PBE0@PBE predicts that PbZrBa2O6 [Fm-3m] has a calculated smallest direct gap of 4.707 eV.
PBEsol gives WZrCs2Cl6 [P-3m1] a volume of 26.7 Å³ per atom.
PBE predicts that AlCuCs2Cl6 [P4/mmm] has a volume of 27.7 Å³ per atom.
PBEsol predicts that SnEuSb2 [P3m1] has a density of 5.255 g/cm³, a mean distance to the nearest neighbour of 2.865 Å, a lattice constant a of 4.707 Å, a lattice constant c of 8.467 Å and a mean distance from the Sn site to its 4 nearest neighbours of 2.893 Å.
PBE predicts that Bi4P [I4/mmm] (remark: doubtful: the k-mesh, or the interpolation on it, may be too coarse) has a density of states within about 0.2 eV of the Fermi level of 0.589 states/eV per atom.
MACE-MPA-0 (machine-learned potential) gives Ni3Co3P2As4 [Cm] (+1.6% biaxial strain in the (010) plane) a volume of 13.6 Å³ per atom.
r2SCAN predicts that Rb3NbO8 [I-42m] has a calculated smallest direct gap of 3.419 eV.
PET-OMat-S (machine-learned potential) predicts that AuPt7 [Fm-3m] (remark: without LO-TO splitting) has a top optical phonon of 187 cm⁻¹.
PBE predicts that Sn2GaV4Nb [I4/mcm] has a lattice constant a of 10.29 Å and a lattice constant c of 4.965 Å.
PBEsol gives NbK3O8 [I-42m] a calculated band gap of 2.80 eV.
PBEsol predicts that CdCu3O4 [Pm] has a volume of 11.9 Å³ per atom.
EAM (force field) gives Ta6AgAl [Pm-3] (+1.5% biaxial strain in the (001) plane) an energy relative to the unstrained cell of 7.909 meV/atom and a mean in-plane stress, positive in tension of 4.463 GPa.
PBEsol predicts that ordered Hf0.25Zr0.5Ti0.25N [Pmm2] has a volume of 11.1 Å³ per atom.
MACE-MPA-0 (machine-learned potential) gives Al2AuTi3Hf3 [Amm2] a bulk modulus of 124 GPa.
In the lab, W0.5Mo0.5Se2 (monolayer, P63/mmc) shows an optical gap of 1.57 eV (monolayer, 300 K, photoluminescence). PBE0@PBE predicts that ordered W0.5Mo0.5Se2 [P-6m2] (+2.4% biaxial strain in the (0001) plane) (remark: doubtful: the step to a band edge, which was taken from another method's bands, may not hold here) has a calculated band gap of 1.83 eV.
PBE gives Mn3V3GeSi2 [Ima2] a lattice constant a of 6.812 Å, a lattice constant b of 10.70 Å and a lattice constant c of 6.270 Å.
PBE+D3(BJ) predicts that titanium dichloride [P-3m1] (at 1.5 GPa) has a volume of 18.2 Å³ per atom.
PBE gives a two-dimensional crystal of ordered Hf0.5Zr0.5PBr a density of states within about 0.2 eV of the Fermi level of 0.247 states/eV per atom.
PET-OMAD-S (machine-learned potential) predicts that Zn3Hf [Pm-3m] has a bulk modulus of 75 GPa.
In the lab, unstrained C (diamond, Fd-3m) shows an electronic permittivity of 5.7 (from n squared) and a refractive index of 2.41 (red light). In the lab, unstrained C (graphite, P63/mmc) shows a size of the birefringence of 0.5 (single crystal). r2SCAN+D3(BJ)-ATM predicts that carbon [Fd-3m] (-1.5% biaxial strain in the (001) plane) has a lowest optical phonon at the zone centre (negative if imaginary) of 1355 cm⁻¹, a mean electronic relative permittivity of 5.731, a long-wavelength refractive index (mean over directions) of 2.394 and a birefringence (extraordinary less ordinary index) of 0.044.
Stillinger-Weber (force field) gives ordered Cd0.5Hg0.5S [Cm] a shear modulus (Hill average) of 32.22 GPa, a Young's modulus (Hill average) of 82.90 GPa, a Poisson's ratio (Hill average) of 0.286, a longitudinal speed of sound in a polycrystal of 4.145 km/s, a transverse speed of sound in a polycrystal of 2.268 km/s and an elastic Debye temperature of 257.5 K.
PBEsol gives alpha-zirconium monosilicide [Pnma] a longest distance from Si to its first shell of neighbours of 2.902 Å.
PBEsol gives MnP-type nickel germanide (-0.75% uniaxial strain along [100]) a calculated band gap of 0.00 eV.
PBEsol gives InAu2 [P63/mmc] a volume of 18.9 Å³ per atom.
MACE-MPA-0 (machine-learned potential) predicts that NaCl-type cadmium sulfide (+4.5% biaxial strain in the (001) plane, other dimensions held) has a lowest optical phonon at the zone centre (negative if imaginary) of -64.69 cm⁻¹.
PBEsol gives Ni3PdCo2Fe2 [Pmm2] (+4.5% shear strain between [100] and [010]) a density of states within about 0.2 eV of the Fermi level of 0.766 states/eV per atom, a spin polarisation near the Fermi level of -57.36 %, a largest spin moment on one atom of 2.911 μB, an energy relative to the unstrained cell of 10.53 meV/atom and a shear stress of 6.632 GPa.
GLLB-SC predicts that cubic perovskite KMgF3 [Pm-3m] (+1.2% biaxial strain in the (001) plane) has a calculated smallest direct gap of 12.77 eV.
LDA predicts that a two-dimensional crystal of Sn2ZrS6 has an energy of formation of -0.82 eV per atom.
LDA gives WMoAgAl5 [P4/mmm] (remark: without LO-TO splitting) a top optical phonon of 361 cm⁻¹.
PBEsol gives Ag5CuSn2 [Pmm2] (-1.5% biaxial strain in the (001) plane) (remark: doubtful) an energy relative to the unstrained cell of 3.445 meV/atom.
When unstrained HfGeO4 (I41/a) is measured, the volume is 10.34 Å³/atom (diffraction). r2SCAN gives HfGeO4 [I41/a] (+0.75% uniaxial strain along [110]) a volume of 10.4 Å³ per atom.
r2SCAN gives In2AlScO6 [R3] (remark: doubtful) a hole mass (harmonic mean over directions) of 2.681 m_e.